Simulation summary

r²SCAN gives chalcopyrite GaInP2 a volume of 22.8 Å³/atom.

r²SCAN gives IrNbO6Rb in Cm, monoclinic a volume of 15.3 Å³/atom.

r²SCAN gives LiZnInAsP in Pmm2 a volume of 20.6 Å³/atom.

r²SCAN predicts that Te2TlY in R-3m, rhombohedral has a volume of 35.0 Å³/atom.

r²SCAN predicts that Pt6Sb6Y2Zr3 in Cm, monoclinic has a volume of 23.4 Å³/atom.

r²SCAN predicts that B2 MnNi in Pm-3m, cubic has a volume of 12.4 Å³/atom. Experimentally, MnNi (Pm-3m) has a volume of 13.23 Å³/atom (diffraction).

r²SCAN gives BiFe2GdO6 in Pm, monoclinic a volume of 12.2 Å³/atom.

r2SCAN+U predicts that HfO8SrV2 in P21/c, monoclinic has a volume of 11.8 Å³/atom.

r2SCAN+rVV10 gives Ga2Se5 in C2 a volume of 25.2 Å³/atom.

r2SCAN+U predicts that CdMnO2 in R-3m, rhombohedral has a volume of 12.0 Å³/atom.

r²SCAN gives Zr2H3Se in P63/mmc a volume of 11.4 Å³/atom.

r2SCANh predicts that PbZrO3 in Pbam has a volume of 14.3 Å³/atom. Measurements on it find a volume of 14.25 Å³/atom (300 K, diffraction).